Simulation summary

- NaSrBi, (10-10) film, about 7 Å thick (on the ordered crystal's own axes), with Ca for the outermost Sr: GW (G0W0@r²SCAN) calculated electronic band gap 1.16 eV
- RhSn$_4$ (P4/nbm), (100) surface, film thickness 12.6 Å: HSE calculated electronic band gap 0.00 eV
- Mg$_2$Ag$_3$In (Cmmm), (010) surface, film thickness 6.9 Å: HSE calculated electronic band gap 0.00 eV
- InGa$_3$As$_4$ (Amm2): GW (G0W0@HSE06) calculated electronic band gap 1.15 eV; vs experiment: In0.25Ga0.75As (alloy, F-43m): band gap 1.18 eV (film, strained on GaAs, optical measurement)
- Y$_2$PdAg (P4/mmm), (110) surface, film thickness 9.9 Å: HISS calculated electronic band gap 0.00 eV
- AgSbTe2 (Fd-3m), (110) surface, 6.0 Å film: DFT-LDA calculated electronic band gap 0.27 eV; vs experiment: bulk AgSbTe2 (alloy, Fm-3m): band gap 0.38 eV (infrared diffuse reflectance edge)
- Pt$_2$IBr$_2$Cl$_3$ (Cc): HSE calculated electronic band gap 1.72 eV
- CaMn$_2$Sb$_2$ (P$\bar{3}$m1), (11$\bar{2}$0) surface, film thickness 4.2 Å: DFT-LDA (remark: not the ground state) calculated electronic band gap 0.00 eV
- ZrNbSb (Pnma), (100) surface, film thickness 14.7 Å: GGA-PBEsol calculated electronic band gap 0.00 eV
- Ta3Ge2 (P4/mbm), (100) surface, 13.6 Å film: HSE calculated electronic band gap 0.00 eV
- AgCdHgAlS$_4$ (Ama2): HSE calculated electronic band gap 1.79 eV
- AgIn5 (Cmmm): HSE calculated electronic band gap 0.00 eV